crystal; symmetry; case; measured; functional; mean atomic volume [Å³ per atom]
columbite TiO₂; -; [001] axis strained uniaxially by -0.5%; unstrained TiO2 (P42/mnm): volume = 10.40 Å³/atom (diffraction); Buckingham (force field); 10.0
Li2CdSiS4; I-4; -3% uniaxial strain along [001]; -; PET-OMat-S (machine-learned potential); 21.1
Li₂NF; P6̄m2; at p = 15 GPa; -; PBEsol; 7.4
NaZnF₃ (sodium zinc fluoride); Cmcm; at p = 16 GPa; NaZnF3 (Pnma) at ambient pressure: volume = 11.72 Å³/atom (293 K, diffraction); MACE-MPA-0 (machine-learned potential); 10.1